Simulation summary

formula, symmetry, system, theory, remark, result, experiment
NbSi7C8, "P3m1, no. 156", -, GFN1-xTB (tight binding), -, V/N 11.6 Å^3/atom, -
MoAg6, "Fm-3m, no. 225", under uniaxial strain of -1% in the [111] direction, MACE-MPA-0 (machine-learned potential), -, V/N 19.5 Å^3/atom, -
copper cobaltite (CuCo2O4), "R3m, no. 160", under uniaxial strain of +1% in the [0001] direction, MACE-MPA-0 (machine-learned potential), -, V/N 10.1 Å^3/atom, -
Sc4GaAl2N7, "R3m, no. 160", -, PBE, -, V/N 10.4 Å^3/atom, -
ordered In0.25Ga0.75Se, "P3m1, no. 156", -, PET-OMat-S+D3(BJ) (machine-learned potential), -, formation energy from the elements -0.52 eV per atom, -
PbFCl-type BaFI, -, -, PBEsol, -, electron effective mass m* 0.46 m_e, -
Sc3CoC4, "Immm, no. 71", +1.5% (001) biaxial strain, PET-MAD-S 1.6 (machine-learned potential), -, ΔE vs. the undeformed cell 5.280 meV atom⁻¹; mean in-plane stress (negative in compression) 5.005 GPa, -
HfSSe, "R3m, no. 160", "under uniaxial strain of +2% in the [1-100] direction, other dimensions fixed", PBE+D3(BJ), -, hole conductivity effective mass (directional harmonic mean) 0.357 m_e, -
LaCrGe3, P63/mmc, -2% biaxial strain in the (0001) plane, r2SCAN+rVV10, -, total magnetic moment per atom 0.38 μB per atom, "unstrained LaCrGe3 (hexagonal, P63/mmc): saturation moment per atom = 0.25 μB"
TiRu3Al6, "Amm2, no. 38", -, r2SCAN, -, V/N 14.1 Å^3/atom, -
dhcp aluminum, -, +1% (0001) biaxial strain, r2SCAN, -, lowest Γ-point phonon frequency excluding acoustic modes (imaginary reported as negative) 97.03 cm-1, -
ordered Ge0.5Si0.5O2, "Cmmm, no. 65", -, r2SCAN, doubtful: it includes the strain energy of another functional's geometry, formation energy from the elements -2.28 eV per atom, -
ordered Hf0.5Zr0.25Ti0.25O2, "P-4m2, no. 115", +0.8% (001) biaxial strain, PBE0, -, computed bandgap 4.47 eV, -
CoPt2Cu, "P-6m2, no. 187", -, PBE, -, ρ 15.38 g/cm3; mean distance to the closest neighbouring atom 2.651 Å; a-axis length 2.723 Å; cell length c 8.615 Å; average of the 12 shortest interatomic distances from the Pt site 2.695 Å, -
ordered Ga1.5Al0.5Se3, "Cm, no. 8", -, PBE, doubtful, hole conductivity effective mass (directional harmonic mean) 0.791 m_e, -
PbSi7C4Ge4, "P3m1, no. 156", -, PBE, -, average DOS within approximately ±0.4 eV of the Fermi level 0.152 states/eV per atom, -
ScZnGaO4, "R3m, no. 160", -, PBEsol+U, -, V/N 11.1 Å^3/atom, -
ordered W0.25Mo0.75S2, "Pmm2, no. 25", +2% (010) biaxial strain, HSE06@PBE, -, computed bandgap 1.07 eV, -
GaB2Sb3, "P3m1, no. 156", -, PBEsol, -, computed bandgap 0.00 eV, -
half-Heusler niobium iron antimonide, -, under +2.25% shear between [001] and [110], r2SCAN, without LO-TO splitting, highest phonon wavenumber at q = 0 (without LO–TO splitting) 271 cm-1, -
AuCr2GaO4, C2/m, -2% biaxial strain in the (001) plane, SevenNet-0 (machine-learned potential), not the ground state, V/N 11.7 Å^3/atom, -
ScGaP, "P-62m, no. 189", -, PBEsol, -, V/N 16.6 Å^3/atom, -
W2GeSi3, Cm, -, PBE, -, average DOS within approximately ±0.2 eV of the Fermi level 0.127 states/eV per atom, -
ordered Ga0.75Al0.25P0.75As0.25, "Cm, no. 8", -, PBEsol, -, V/N 20.8 Å^3/atom, -
lanthanum copper oxyselenide (LaCuOSe), "P4/nmm, no. 129", -1% (110) biaxial strain, PBE, -, a-axis length 4.073 Å; cell length c 8.754 Å; ρ 6.802 g/cm3; mean distance to the closest neighbouring atom 2.450 Å; minimum distance from Se to its nearest neighbors 2.519 Å; longest Se–neighbour distance in the first coordination sphere 2.519 Å, "unstrained LaCuOSe (P4/nmm): a = 4.067, c = 8.797 Å (powder, X-ray diffraction)"
ordered Hf0.25Zr0.75O2, "P-4m2, no. 115", -, AM05, -, computed bandgap 3.98 eV, -
La2Mn10Ni, "I4/mmm, no. 139", -, PBE, -, a-axis length 4.034 Å; cell length c 25.64 Å, -
ordered Ba0.5Sr0.5ZnOS, "Amm2, no. 38", -0.75% (001) biaxial strain, PBEsol, -, hole conductivity effective mass (directional harmonic mean) 0.636 m_e; ΔE vs. the undeformed cell 0.857 meV atom⁻¹; mean in-plane stress (negative in compression) -1.035 GPa, -
CoCuAl, "I4mm, no. 107", -, PBEsol, -, ρ0λ within the basal plane 12.31 10⁻¹⁶ Ω m²; out-of-plane (c-axis) ρλ product 11.06 10⁻¹⁶ Ω m²; ν_VRH 0.300; longitudinal wave velocity of the polycrystalline aggregate 6.258 km/s; polycrystalline shear wave velocity 3.345 km/s; ΘD (elastic) 492.4 K, -
ordered SrHf0.5Zr0.5O3, "Fm-3m, no. 225", -, PBEsol, -, computed min. direct gap 3.463 eV, -
glaserite-type K3NaSe2O8, P-3m1, +1.5% uniaxial strain along [1-100], HSE06@PBE, -, computed bandgap 5.95 eV, -
MnFe6Co, I4/mmm, -, MEAM (force field), -, total energy with respect to the P4/mmm configuration with 0% unlike-atom pairs -1.383 meV atom⁻¹, -